Simulation summary

ZrWSiN (R3m, rhombohedral), constrained to the ZrTaSiN lattice by r2SCAN → DOS within ~0.2 eV of EF 0.675 states/eV per atom, mean carrier speed at the Fermi energy 3.229 10⁵ m/s
Heusler LiPd2Ge (Fm-3m) by PET-OMat-S (machine-learned potential) → average volume per atom 14.1 Å³/atom
tetrairon mononitride (Pm-3m, cubic), ε_[001] = +0.5%, uniaxial by SevenNet-0 (machine-learned potential) → energy relative to the unstrained structure 0.298 meV atom⁻¹, uniaxial stress (tension positive) 1.910 GPa
Ga2AlPAs2 (I-4m2, tetragonal), (001) in-plane biaxial strain of +1% by GFN1-xTB (tight binding) → energy relative to the unstrained structure 1.229 meV atom⁻¹, mean in-plane stress σ∥ (positive = tensile) 0.852 GPa
Re2Cr (P-3m1, trigonal), +2.4% biaxial (10-10) strain at constant perpendicular cell length by PBE → DOS within ~0.2 eV of EF 1.181 states/eV per atom, energy relative to the unstrained structure 33.18 meV atom⁻¹, mean in-plane stress σ∥ (positive = tensile) 15.27 GPa
ScInN2 (C2/m, monoclinic), ε_[001] = -1.2%, uniaxial by PBE → unit cell dimension a 10.85 Å, unit-cell parameter b 3.282 Å, c-axis length 5.572 Å, ρ_calc 6.371 g/cm^3, mean distance to the closest neighbouring atom 2.273 Å, minimum distance from Sc to its nearest neighbors 2.255 Å
ferroelectric orthorhombic zirconium oxide, ε_[100] = -1.2%, uniaxial by HSE06@PBE → computed Eg^dir 6.038 eV; vs expt.: unstrained ZrO2 (monoclinic, P21/c): smallest direct gap 5.3 eV (electron energy loss spectroscopy)
AgAuSn6Bi2 (C2, monoclinic) by AM05 (remark: doubtful: it includes the strain energy of another functional's geometry) → E_form -0.03 eV atom⁻¹
GeSi3 (P-4m2, tetragonal) by PBE (remark: without LO-TO splitting) → highest-frequency Γ mode without LO–TO splitting 477 cm⁻¹; vs expt.: Si0.75Ge0.25 (diamond-type random alloy, Fd-3m): highest zone-centre phonon 502 cm⁻¹ (film, 300 K, Raman scattering)
La2ReO5 (P4/n) by r2SCAN+D3(BJ) → average volume per atom 14.5 Å³/atom
1T-chromium diselenide, +3% biaxial (0001) strain at constant perpendicular cell length by vdW-DF-cx → total magnetic moment per atom 0.75 Bohr magnetons per atom
ZrSi3C4 (P3m1, trigonal) by HSE03 → computed Eg^dir 1.420 eV